Calculated properties

(10-10) barium zirconium oxide surface in R-3c, #167, d_slab = 6.8 Å by DFT-PBEsol → VBM depth below vacuum 5.64 eV
CaZnSn in Pnma, (001) surface, 11.9 Å film by DFT-HSE06 → average DOS within approximately ±0.2 eV of the Fermi level 0.187 states/eV per atom
Cu2 P3 Zr2 in P-1, #2, O substituting for P (next to 4 Cu and 3 Zr), 1-in-12 replacement by GAM (remark: doubtful: it includes the strain energy of another functional's geometry) → substitution energy -1.66 eV
Al1 C4 Ru1 Ti6 in P-6m2, #187 by optB88-vdW → average DOS within approximately ±0.4 eV of the Fermi level 0.399 states/eV per atom
Cu3Au-type Pt3Sn by N12 → average DOS within approximately ±0.4 eV of the Fermi level 0.344 states/eV per atom
In5Ga3N8 in Pm by DFT-HSE06 → theoretical max. energy gap near E_F 1.274 eV, theoretical gap between the highest occupied and lowest unoccupied levels 1.274 eV
Al4 As1 Ga3 P6 in R3m, #160, neutral Ga vacancy (next to 3 As and 1 P), 56 atoms/cell by DFT-r2SCAN (remark: doubtful: the moment doesn't fit the electron count, so bands are partly filled on this k-mesh) → net spin magnetization integrated over the cell 1.222 μB, max. atomic spin moment m_s 0.380 μB
Sn2 Te3 in R-3m, #166, two-dimensional structure, 1-layer-thick film by r2SCAN+rVV10+SOC → enthalpy of formation -0.17 eV per atom
(100) Au1 Cl2 K1 surface in C2/m, #12, d_slab = 12.2 Å by WC (remark: doubtful: it includes the strain energy of another functional's geometry) → surface formation energy 0.06 J/m^2
Pb2SSe in Pm, neutral Se-on-S antisite (site 1 of 3), 24-atom cell, from the pure elements by PET-OMat-S (machine-learned potential) → ΔE_f -0.05 eV
Mo2 S1 Se1 Te2, Bi substituting for Se in a sheet, 1-in-6 replacement by HSE12 (remark: doubtful) → theoretical max. energy gap near E_F 0.869 eV, theoretical gap between the highest occupied and lowest unoccupied levels 0.869 eV
(110) Al2 Cu1 Ir1 Ru2 surface in P4/mmm, #123, d_slab = 8.4 Å by DFT-PBEsol → surface formation energy 2.26 J/m^2
(100) Ge3 Mo2 surface in C2/m, #12, d_slab = 11.1 Å by DFT-PBEsol → vacuum work function 4.86 eV
(110) Ag1 Cr1 Ti2 surface in P4/mmm, #123, d_slab = 8.5 Å by r2SCAN+rVV10 (remark: doubtful: it includes the strain energy of another functional's geometry) → surface formation energy 2.26 J/m^2
Bi1 Ir1 S1 in P2_13, #198 by PET-OMAD-S (machine-learned potential) → bulk modulus 139 GPa
yttrium monoaluminate, film with its surfaces parallel to the (010) planes, approximately 11 Å thick, indexed in the unit cell of the ordered structure by DFT (LDA) → VBM depth below vacuum 6.54 eV
Hf6 O1 in C2/m, #12, N substituting for O, 1-in-4 replacement by DFT-PBEsol → average DOS within approximately ±0.4 eV of the Fermi level 0.685 states/eV per atom
cubic sodium wolframate by DFT-PBEsol → unit-cell edge length a 9.122 angstrom [experiment: a = 9.13 Å (298 K, diffraction)]
Ca1 O2 Zn1 in Pnma, #62, Ag substituting for Ca, 1-in-8 replacement by DFT-HSE06 → theoretical max. energy gap near E_F 1.579 eV, theoretical gap between the highest occupied and lowest unoccupied levels 1.459 eV, net spin magnetization integrated over the cell 1 μB, max. atomic spin moment m_s 0.428 μB
(100) Hf2 Pd1 Si2 surface in C2/m, #12, d_slab = 4.5 Å by DFT-PBEsol → vacuum work function 4.21 eV
Hf1 N2 Nb1 in P-6m2, #187, neutral N vacancy (next to 3 Hf and 3 Nb), 48-atom cell, μ_i = μ_i(pure element) by DFT-HSE06 (remark: doubtful: it includes the strain energy of another functional's geometry) → ΔE_f 3.07 eV
Ag1 Pd1 Sn4 in P4/mmm, #123 by DFT-PBEsol (remark: doubtful) → average DOS within approximately ±0.4 eV of the Fermi level 0.463 states/eV per atom
P3 Ti4 in I-43d, #220 by SCAN → average DOS within approximately ±0.4 eV of the Fermi level 0.657 states/eV per atom
Co6 Ge4 Sc1 Si2 in P6/mmm, #191 by vdW-DF3-opt2 → average DOS within approximately ±0.4 eV of the Fermi level 0.631 states/eV per atom